Calculated properties

At the GGA-PBE level, K3Nb2AsSe11 [Cc] shows a mean atomic volume of 30.0 A^3/atom. In the lab, K3Nb2AsSe11 (Cc) shows a volume of 27.76 Å³/atom (diffraction).
At the r2SCANh level, Ba₂YCu₃O₇ (barium yttrium copper oxide) [Pmmm] shows a mean atomic volume of 13.2 A^3/atom. Measurements on it find a volume of 13.24 Å³/atom (diffraction).
At the AM05 level, FeSi₂ (iron silicide) [Cmce] shows a mean atomic volume of 12.1 A^3/atom. In experiments on FeSi2 (Cmce), the volume is 12.54 Å³/atom (diffraction).
According to PET-MAD (a learned potential that was trained on r2SCAN), at its own relaxed structure and not DFT's, rock salt SrO has a mean atomic volume of 17.2 A^3/atom. In experiments on it, the volume is 17.01 Å³/atom (diffraction).
According to HSEsol, akimotoite (MgSiO3) [R-3] has a mean atomic volume of 8.6 A^3/atom. When it is measured, the volume is 8.75 Å³/atom (diffraction).
According to r2SCANh, CeIr2 [Fd-3m] has a mean atomic volume of 18.5 A^3/atom.
At the RPBE level, AlBr3 [P21/c] (remark: it relaxed far from the starting structure) shows a mean atomic volume of 56.8 A^3/atom. As measured, it has a volume of 34.16 Å³/atom (293 K, diffraction).
At the r2SCAN0 level, calcite-type GaBO₃ [R3̄c] shows a mean atomic volume of 8.4 A^3/atom. Experiment gives it a volume of 8.53 Å³/atom (100 K, diffraction).
At the revPBE+D3 level, LiSrAl₃N₄ (lithium strontium aluminum nitride) [P1̄] shows a mean atomic volume of 11.3 A^3/atom.
At the vdW-DF2 level, zinc-blende BP [F-43m] shows a mean atomic volume of 12.2 A^3/atom. As measured, BP (F-43m) has a volume of 11.77 Å³/atom (diffraction).
According to HSEsol, intermetallic Pd₃Pb [Pm3̄m] has a mean atomic volume of 16.2 A^3/atom. When Pd3Pb (Pm-3m) is measured, the volume is 16.16 Å³/atom (diffraction).
At the SCAN level, tetragonal SrC2 [I4/mmm] shows a mean atomic volume of 18.7 A^3/atom. Experimentally, SrC2 (I4/mmm) has a volume of 19.09 Å³/atom (diffraction).